Calculated properties

crystal	space group	functional	atomic volume [Å³ per atom]	experiment
InAlGa4N6	Cm, No. 8	PET-MAD-S 1.6 (machine-learned potential)	11.9	-
NiAgAl2	R3m, No. 160	PBE	15.1	-
Pb3C2Sn	C222_1, No. 20	PET-OMat-S (machine-learned potential)	25.3	-
CsRbSnI6	F-43m, No. 216	PET-OMAD-S (machine-learned potential)	42.2	-
Ag3NbS4	P-43m	SCAN	27.3	-
ZrTiN2	P4/mmm, No. 123	PBEsol	10.7	-
W2SeTe3	C2/m, No. 12	rev-vdW-DF2	24.4	-
CsKGe2I6	R3m, No. 160	PET-MAD-S 1.6 (machine-learned potential)	44.0	-
ScInGaAlN4	P2/m, No. 10	PBEsol	10.4	-
Mg2Cd2HgTe2Se3	P1, No. 1	PET-OMat-S+D3(BJ) (machine-learned potential)	30.1	-
NiHI	P6_3/mmc, No. 194	PBE	18.1	-
HfSnGe4Si2O16	C2/m, No. 12	MACE-MPA-0 (machine-learned potential)	10.0	-
ZrTiO4	Pmc2_1, No. 26	PBEsol	18.5	-
InAl2P3	P3m1, No. 156	LDA	21.5	-
rutile-type ZnF2	-	r2SCAN+D4	11.5	volume = 11.56 Å³/atom (diffraction)
zinc-blende InP	F-43m	GFN1-xTB (tight binding)	26.7	volume = 25.03 Å³/atom (diffraction)